When MgTaNbO6 [P-421m, No. 113] is calculated with HSE06, the calculated smallest direct gap is 3.877 eV.
We ran PBEsol on CdZnSn2O6 [R3] (+3% biaxial strain in the (10-10) plane) and found that its calculated smallest direct gap is 1.119 eV.
When Cr2O3 (corundum, R-3c) is measured, the smallest direct gap is 3.2 eV (film, 300 K, UV-Vis-IR absorption). We ran mBJ on corundum-type chromium(III) oxide (under 10 GPa pressure) and found that its calculated smallest direct gap is 3.372 eV.
When ZnO (wurtzite, P63mc) is measured, the band gap is 3.37 eV (bulk). When rock-salt ZnO [Fm-3m] is calculated with PW91, the calculated smallest direct gap is 1.956 eV.
We ran HSE06@PBE on hexagonal lanthanum oxysulfide (biaxially strained by -1.2% in the (10-10) plane) and found that its calculated smallest direct gap is 4.881 eV.
When ordered MgS0.875Se0.125 [P3m1, No. 156] is calculated with GLLB-SC, the calculated smallest direct gap is 5.056 eV.
Experiment gives unstrained SiC (3C, F-43m) a smallest direct gap of 6.0 eV (298 K). We ran GFN1-xTB (tight binding) on 4H-silicon carbide [P63mc, No. 186] (uniaxial strain ∥ [0001]: +1%) and found that its calculated smallest direct gap is 3.093 eV.
When ordered MgSn0.5Si0.5N2 [I-4, No. 82] (biaxially strained by +2% in the (001) plane) is calculated with TPSS, the calculated smallest direct gap is 2.430 eV.
When ZrPtGe [F-43m, No. 216] is calculated with SCAN, the calculated smallest direct gap is 2.000 eV.
We ran PW91 on Sc3Y2N5 [Immm, No. 71] (remark: doubtful: the gap is so narrow that the bands may be crossed or inverted) and found that its calculated smallest direct gap is 0.532 eV.
As measured, BaS (Fm-3m) has a smallest direct gap of 3.94 eV (NaCl type, single crystal, 2 K, direct gap at X point). When NaCl-type barium sulphide is calculated with GW (G0W0 from LDA), the calculated smallest direct gap is 3.776 eV.
When a nanosheet of BiSb5Se3Te6 is calculated with revPBE+D3(BJ), the calculated smallest direct gap is 0.975 eV.
We ran revPBE on a nanosheet of V2O5 (vanadium(V) oxide) (biaxial in-plane strain ε = +0.75%) and found that its calculated smallest direct gap is 1.822 eV.
We ran r2SCAN on Bi4AsO4I [C2/m, No. 12] and found that its calculated smallest direct gap is 0.659 eV.
We ran PBEsol on a nanosheet of ordered Sb2S1.5Se1.5 and found that its calculated smallest direct gap is 1.102 eV.
When ordered Sn0.25Si0.75O2 [P-4m2, No. 115] is calculated with revPBE+D3, the calculated smallest direct gap is 3.815 eV.